Computed values

BiSbS3 in Pnma
functional: HSE06+D3
computed least direct gap: 1.62 eV
computed band gap with spin-orbit coupling: 1.28 eV
density: 6.09 g/cm³
energy above competing phases: 2 meV/atom

LiBS2 in I-42d
functional: HSE06
computed least direct gap: 3.33 eV

InHgCuTe3 in Cm
functional: HSE06
computed least direct gap: 0.53 eV
computed band gap with spin-orbit coupling: 0.31 eV
density: 6.57 g/cm³
energy above competing phases: 7 meV/atom

ScBiTe3 in R3m
functional: HSE06
computed least direct gap: 1.44 eV
computed band gap with spin-orbit coupling: 0.00 eV

K2Hg2NiBr8 in C2/m
functional: HSE06
computed least direct gap: 2.96 eV
computed band gap with spin-orbit coupling: 2.85 eV

NaSi2N3 in Cmc21
functional: HSE06
computed least direct gap: 5.86 eV

In2Hg5Se8 in I-4m2
functional: HSE06
computed least direct gap: 0.86 eV

ordered ZnSe0.2S0.8 in I-4m2
functional: r2SCAN
computed least direct gap: 2.42 eV

V6Mg2Cu8BaO26 in Pm
functional: r2SCAN+U
computed least direct gap: 0.86 eV

Sn2Be2AsP3 in C2
functional: HSEsol
computed least direct gap: 1.48 eV
density: 4.42 g/cm³
energy above competing phases: 14 meV/atom

CuGe12Si16P3 in P1
functional: HSE06
computed least direct gap: 0.80 eV

rhombohedral Bi2Te3
functional: HSE06
computed least direct gap: 0.86 eV
computed band gap with spin-orbit coupling: 0.09 eV
experiment: smallest direct gap = 0.18 eV, band gap = 0.15 eV (rhombohedral tetradymite, spectroscopy)

TiSr2O4 in Pbam
functional: HSE06
computed least direct gap: 4.33 eV
computed band gap with spin-orbit coupling: 4.32 eV
density: 4.97 g/cm³
energy above competing phases: 149 meV/atom
experiment: TiSr2O4 (I4/mmm): band gap = 3.52 eV (powder, 295 K, diffuse reflectance), density = 4.7 g/cm³

Ti3Ba4O10 in Fmm2
functional: HSE06
computed least direct gap: 3.90 eV

CdMgSeS in P3m1
functional: HSE06
computed least direct gap: 2.39 eV

ZnLaCsTe3 in Cmcm
functional: HSE06
computed least direct gap: 2.32 eV
computed band gap with spin-orbit coupling: 2.08 eV
experiment: band gap = 2.12 eV (orthorhombic, approximate)

alpha-TiNI
functional: HSE06
computed least direct gap: 0.54 eV
computed band gap with spin-orbit coupling: 0.47 eV

Mg3Tl2Cl8 in R-3m
functional: HSE06
computed least direct gap: 5.12 eV

TaBa2N3 in C2/c
functional: HSE06
computed least direct gap: 3.01 eV
computed band gap with spin-orbit coupling: 2.98 eV

GaGeTe in R-3m
functional: HSE06
computed least direct gap: 0.91 eV
computed band gap with spin-orbit coupling: 0.82 eV

cubic BaTiO3 in Pm-3m
functional: HSE06
computed least direct gap: 3.31 eV
experiment: band gap = 3.41 eV (thermal gap from high-temperature equilibrium conductivity (above 600 C), conductivity minimum vs PO2)

CaO2 in C2/c
functional: r2SCAN0
computed least direct gap: 6.86 eV
density: 3.25 g/cm³
experiment: CaO2 (I4/mmm): density = 3.23 g/cm³

VFe2Se3 in P21/m
functional: r2SCAN+rVV10
computed least direct gap: 0.29 eV

NbCu3Te4 in I-42m
functional: HSE06
computed least direct gap: 0.82 eV
computed band gap with spin-orbit coupling: 0.35 eV